Within r2SCAN+SOC, neutral Ti on the Ta site (Ti_Ta) (next to 5 Si, 6 Ta and 4 Ti) in Ti5Ta5Si6 in No. 38 (32 atoms per supercell) is found to have an electronic density of states near the Fermi level (within about 0.4 eV) of 0.684 states/eV per atom.
Within HSE06, Hg substituting for Zn in Nb3Zn in Pm-3n (1 in 8) is found to have an electronic density of states near the Fermi level (within about 0.4 eV) of 0.935 states/eV per atom.
Within HSE06, HfNi7As2 in No. 139 is found to have an electronic density of states near the Fermi level (within about 0.4 eV) of 0.333 states/eV per atom.
TiCrC2 in No. 194 was studied in MS1, where its electronic density of states near the Fermi level (within about 0.4 eV) equals 0.202 states/eV per atom.
A substitutional Sb impurity at the Si site (Sb_Si) (site 1 of 4) in HfW2TiSi4 in No. 6 (1/16 substitution) was studied in BEEF-vdW, where its electronic density of states near the Fermi level (within about 0.4 eV) equals 0.424 states/eV per atom.
SrAuAs in No. 187 was studied in PBEsol, where its electronic density of states near the Fermi level (within about 0.4 eV) equals 0.177 states/eV per atom.
A neutral In vacancy defect (Vac_In) in ZrTiPdIn in No. 99 (32 atoms per supercell) was studied in PBEsol, where its electronic density of states near the Fermi level (within about 0.4 eV) equals 1.124 states/eV per atom.
Within r2SCAN, In substituting for Sn (site 2 of 3) in ZrMn6Sn6 in P6/mmm (1 in 18) is found to have an electronic density of states near the Fermi level (within about 0.4 eV) of 0.649 states/eV per atom, a spin polarisation near the Fermi level of -39.69 %, a net spin magnetisation per cell of 62.79 Bohr magnetons and a maximum atom-resolved spin moment of 3.770 Bohr magnetons.
VNbO4 in No. 15 was studied in PBEsol, where its electronic density of states near the Fermi level (within about 0.4 eV) equals 0.482 states/eV per atom, its spin polarisation near the Fermi level equals 66.68 % and its maximum atom-resolved spin moment equals 1.302 Bohr magnetons.
Within SG4, a neutral La vacancy (site 3 of 3) in La8GeSe7 in I4/mmm (32-atom cell) is found to have an electronic density of states near the Fermi level (within about 0.4 eV) of 0.492 states/eV per atom.
Within r2SCAN, a substitutional N impurity at the S site (N_S) in Cs2WSBr5 in No. 107 (1/4 substitution) (remark: doubtful: the average over energy may be far from the value at the Fermi level itself, and can even change the other way) is found to have an electronic density of states near the Fermi level (within about 0.4 eV) of 0.311 states/eV per atom.
In experiments on RbCo2Se2 (I4/mmm), the ordered moment is 0.59 μB (single crystal, for Co, SQUID-VSM magnetisation). Within r2SCAN, RbCo2Se2 in No. 139 (remark: doubtful: it relaxed to a cell whose proportions differ from the given one's by over 8%) is found to have an electronic density of states near the Fermi level (within about 0.4 eV) of 0.481 states/eV per atom, a spin polarisation near the Fermi level of -59.71 % and a maximum atom-resolved spin moment of 2.235 Bohr magnetons.
A neutral C interstitial (C_i) in Hf6NbC7 in No. 166 (42 atoms per supercell) was studied in HSE06, where its electronic density of states near the Fermi level (within about 0.4 eV) equals 0.161 states/eV per atom.
A neutral Ag vacancy defect (Vac_Ag) (site 3 of 3) in Mg6Ag5Sn in No. 12 (24 atoms per supercell) was studied in r2SCAN, where its electronic density of states near the Fermi level (within about 0.4 eV) equals 0.281 states/eV per atom.
Se substituting for In in Bi2Te3-type In2Te3 in R-3m (1 in 14) was studied in optB88-vdW, where its electronic density of states near the Fermi level (within about 0.4 eV) equals 0.330 states/eV per atom.
Within HSE06, a substitutional Pd impurity at the Pt site (Pd_Pt) in RuPt in No. 12 (1/18 substitution) is found to have an electronic density of states near the Fermi level (within about 0.4 eV) of 0.740 states/eV per atom.
A neutral Pt vacancy defect (Vac_Pt) (6-fold site) in ThPtAl in No. 157 (54 atoms per supercell) was studied in MS-PBEl, where its electronic density of states near the Fermi level (within about 0.4 eV) equals 0.579 states/eV per atom.
Within rMS-RPBEl, IrAl3 in No. 194 is found to have an electronic density of states near the Fermi level (within about 0.4 eV) of 0.226 states/eV per atom.
Within BEEF-vdW, TiAl3-type Pd3In in I4/mmm is found to have an electronic density of states near the Fermi level (within about 0.4 eV) of 0.515 states/eV per atom.
Within r2SCAN+D3(BJ)-ATM, Cd substituting for Cu (site 1 of 2) in Cu3AsS3Se in Cm (1 in 12) is found to have an electronic density of states near the Fermi level (within about 0.4 eV) of 0.237 states/eV per atom.
TaMo7 in R-3m was studied in TM, where its electronic density of states near the Fermi level (within about 0.4 eV) equals 0.530 states/eV per atom.
Within r2SCAN+rVV10, Fe2Al in No. 141 is found to have an electronic density of states near the Fermi level (within about 0.4 eV) of 0.540 states/eV per atom, a spin polarisation near the Fermi level of -40.19 % and a maximum atom-resolved spin moment of 2.728 Bohr magnetons.
Ru3Co2NiCu2 in No. 21 was studied in TASK, where its electronic density of states near the Fermi level (within about 0.4 eV) equals 1.018 states/eV per atom, its spin polarisation near the Fermi level equals -25.67 % and its maximum atom-resolved spin moment equals 2.000 Bohr magnetons.
Pd3Se2 in No. 155 was studied in PBEsol, where its electronic density of states near the Fermi level (within about 0.4 eV) equals 0.361 states/eV per atom.
Within HSE06, a substitutional Bi impurity at the Se site (Bi_Se) (site 1 of 4) in NbWSe2Te2 in No. 8 (doped with 25% bismuth) (remark: doubtful: the average over energy may be far from the value at the Fermi level itself, and can even change the other way) is found to have an electronic density of states near the Fermi level (within about 0.4 eV) of 0.437 states/eV per atom.
PdCu2Au4 in P4/mmm was studied in optPBE-vdW, where its electronic density of states near the Fermi level (within about 0.4 eV) equals 0.286 states/eV per atom.
Within TM, Sb substituting for P (next to 3 Hf, 1 Sc and 2 Y) in YScHf2P4 in P2/m (1 in 16) is found to have an electronic density of states near the Fermi level (within about 0.4 eV) of 0.339 states/eV per atom.
Within r2SCAN+SOC, a substitutional Bi impurity at the Si site (Bi_Si) (site 7 of 7) in Sn8Si7C in No. 1 (1/14 substitution) is found to have an electronic density of states near the Fermi level (within about 0.4 eV) of 0.167 states/eV per atom.
2H-NbS2 in P63/mmc was studied in LDA, where its electronic density of states near the Fermi level (within about 0.4 eV) equals 0.699 states/eV per atom.
Within LDA, ordered Zr0.75Ti0.25Te2 in No. 166 is found to have an electronic density of states near the Fermi level (within about 0.4 eV) of 0.390 states/eV per atom.
Cu substituting for Ni in MoPtNi4 in F-43m (1 in 16) was studied in PBEsol, where its electronic density of states near the Fermi level (within about 0.4 eV) equals 1.002 states/eV per atom.
A substitutional Ge impurity at the Sn site (Ge_Sn) (site 2 of 2) in Mn2CoSn3 in No. 65 (1/18 substitution) was studied in PBEsol, where its electronic density of states near the Fermi level (within about 0.4 eV) equals 0.749 states/eV per atom, its spin polarisation near the Fermi level equals -43.04 %, its net spin magnetisation per cell equals 28.89 Bohr magnetons and its maximum atom-resolved spin moment equals 2.215 Bohr magnetons.